formula, symmetry, case, functional, calculated band gap [eV], measured
β′-AuZn, -, biaxially strained by -0.8% in the (001) plane, LDA, 0.0, "unstrained AuZn (CsCl type, Pm-3m): band gap = 0 eV (a metal, no gap)"
rock-salt BaS, Fm-3m, +1.5% biaxial strain in the (111) plane, GW (G0W0 from PBE), 3.5, unstrained BaS (Fm-3m): band gap = 3.88 eV